compound	space group	case	functional	remark	volume [Å³/atom]	experiment
monoclinic CsInSe₂	#15	-	SOGGA	-	35.9	-
tetragonal ZrGeSi₄N₈	#82	-	PET-OMat-S (machine-learned potential)	-	11.0	-
rutile WO2	P42/mnm	-	r²SCAN	-	11.1	WO2 (P21/c): volume 11.09 Å³/atom (diffraction)
tetragonal W₂Pt₄CuNi	#129	-	r²SCAN	-	14.2	-
Al2S3	Cm	-	GGA-PBEsol	-	23.4	-
IrPd3Ge4	Pm	-	GGA-PBEsol	-	15.7	-
tetragonal Nb₃P₂	#127	-	r²SCAN+SOC	-	15.5	-
hexagonal ZnWN₂	#186	at 10 GPa	r²SCAN	-	10.3	-
tetragonal ordered Hf₁.₅Ti₁.₅Ni₂Zn	#139	I4/mmm order with 100% unlike pairs	r²SCAN	-	15.2	-
trigonal Ti₃TaTl₂C₂	#156	-	GGA-PBEsol	-	15.0	-
tetragonal Sr₄Zr₃SnO₁₂	#123	at 2 GPa	GGA-PBEsol	-	13.8	-
hexagonal LaCuGe	#187	-0.75% biaxial strain in the (0001) plane	GGA-PBEsol	-	21.1	-
Sr4CrFeO6	C2/m	+1.6% uniaxial strain along [001]	r²SCAN	-	15.1	-
orthorhombic Pt₅Cu₂Al₇	#65	-	GGA-PBEsol	-	13.9	-
cubic Bi₂Pb₂O₇	#227	-	optB88-vdW	-	15.2	-
hexagonal Nb₂AlN	#194	-2.4% biaxial strain in the (10-10) plane	HSE	-	13.4	-
monoclinic Sr₂YInTe₄	#10	-	HSE	-	35.3	-
rhombohedral Mn₃WO₆	#148	-1% uniaxial strain along [11-20]	rSCAN	not the ground state	11.7	unstrained Mn3WO6 (R-3): volume 11.96 Å³/atom (diffraction)
rhombohedral In₄AlN₄As	#160	+2.4% uniaxial strain along [0001]	GGA-PBEsol	-	16.5	-
orthorhombic MgTiPt₄Ga₂	#38	-	MACE-MPA-0 (machine-learned potential)	-	15.7	-
Sc2IrCu	Fm-3m	-	r²SCAN	-	16.7	-
tetragonal HfTiNbSn	#99	-	PET-OMAD-S (machine-learned potential)	-	19.0	-
tetragonal Pb₂ZnSnTe₄	#123	at 0.5 GPa	r²SCAN	-	31.5	-
monoclinic Ge₂PbCl₇F	#8	-	r²SCAN+rVV10	-	28.0	-
Hf5Bi2N3	R-3m	-	GGA-PBEsol	-	15.9	-
triclinic ordered AgTlS₁.₅Te₀.₂₅Se₀.₂₅	#1	-	r²SCAN	-	27.1	-
tetragonal Ti₃AuIn₂	#123	-	GGA-PBEsol	-	17.7	-
rhombohedral KNdO₂	#166	-	r²SCAN	-	17.5	-
tetragonal Sr₂PtH₄	#139	-	r²SCAN	-	14.7	-
rhombohedral Al₆PAs₅	#146	-	GFN1-xTB (tight binding)	-	21.6	-
orthorhombic CaTiO3	Pnma	-	MACE-MPA-0+D3(BJ) (machine-learned potential)	-	11.2	volume 11.17 Å³/atom (298 K, diffraction)
monoclinic SO₂	#4	-	SevenNet-l3i5+D3(BJ) (machine-learned potential)	-	17.5	SO2 (Aea2): volume 18.45 Å³/atom (143 K, diffraction)